Simulation summary

Calculations on BaNb2V2O11 (R-3m) with HSE06 yield a calculated band gap of 3.58 eV.
Calculations on Ca1 Co2 Si3 (No. 139) with r2SCAN+rVV10 yield an energy of formation of -0.38 eV per atom.
Calculations on Be1 O2 Zn1 (No. 33) with r2SCAN+rVV10 yield a mean electron mass of 0.40 electron masses.
Calculations on RbBiS2 (R-3m) with HSE06 yield a calculated least direct gap of 2.46 eV and a calculated band gap with spin-orbit coupling of 1.49 eV. In experiments on it, the band gap is 1.36 eV (300 K, thermal gap).
With r2SCAN, we obtain for D022 TaGa3 a shear modulus of 94 GPa and a Young's modulus of 231 GPa.
Calculations on I1 Ir2 La4 (No. 166) with r2SCAN+rVV10 yield a bulk modulus of 36 GPa.
Calculations on Hg3 S4 Zn1 (No. 121) with the study of doping limits (r2SCAN+rVV10, against HSE06's band edges) yield a n-type doping limit below the conduction-band bottom of -0.57 eV and a p-type doping limit above the valence-band top of 0.08 eV.
With r2SCAN+rVV10, we obtain for the (001) surface of YZr2N3 (I4/mmm) a surface energy of 1.60 J/m².
Calculations on the (110) surface of YTi4Co5 (P4/mmm) (slab: large) with RPBE yield an adsorption energy of C by RPBE of 1.09 eV, an adsorption energy of O by RPBE of -2.26 eV and an adsorption energy of C less that of O by RPBE of 3.346 eV.
With LDA, we obtain for a neutral missing Ca atom in Ca1 Na1 Pd2 Si1 (No. 5) a change of the net moment by a vacancy of 0.00 μB.
Calculations on As16 Ba7 S32 Sn1 (No. 1) with HSEsol yield an energy of formation of -0.73 eV per atom.
Calculations on a (1 0 -2)-oriented Co6 Fe1 Ga3 surface (No. 11) with RPBE yield an adsorption energy of O by RPBE of -0.008 eV.
With r2SCAN+rVV10, we obtain for cubic perovskite CsHgF3 (Pm-3m) a density of 6.86 g/cm³, an energy above competing phases of -14 meV/atom and a cohesive energy of 3.06 eV/atom.
With r2SCAN+D4, we obtain for a (0 1 0)-oriented Ag1 Br3 Hg1 surface (No. 11) a surface energy of 0.13 J/m².
With RPBE, we obtain for a (0001)-oriented Al3 Sb3 Ti4 Zr6 surface (No. 189) an adsorption energy of Cl by RPBE of -2.588 eV.
Calculations on alpha-MnS (Fm-3m) with r2SCAN+rVV10 yield a shear modulus of 49 GPa and a Young's modulus of 124 GPa.
With the study of adsorption in HSE06 (starting from r2SCAN's structures), we obtain for the (10-11) surface of Ca2Cu17 (R-3m) an adsorption energy of H by HSE06 of -0.424 eV.
Calculations on As3 Ge2 Si1 (No. 12) with r2SCAN+rVV10 yield a density of 4.74 g/cm³, an energy above competing phases of 3 meV/atom and a cohesive energy of 3.76 eV/atom.
With r2SCAN+rVV10, we obtain for Tl6SnBr8 (Fm-3m) a shear modulus of 6 GPa and a Young's modulus of 17 GPa.
Calculations on Al1 Tc1 Zr2 (No. 225) with r2SCAN yield a volume of 18.6 Å³ per atom.
With r2SCAN, we obtain for Ge1 Mn3 Sn2 (No. 191) a volume of 18.0 Å³ per atom.
With r2SCAN+rVV10, we obtain for strontium metaniobate (No. 225) a net moment of 0.00 μB per atom.
With a calculation of Ce³⁺'s light (r2SCAN+U ΔSCF and a learned potential's force constants), we obtain for Ba2 Mg1 O3 (No. 15) a width of each of Ce³⁺'s two emission bands at 300 K of 365 meV.
With r2SCAN, we obtain for a (0 0 1)-oriented Ag2 Pd1 Sc1 surface (No. 139) a surface energy of 1.44 J/m².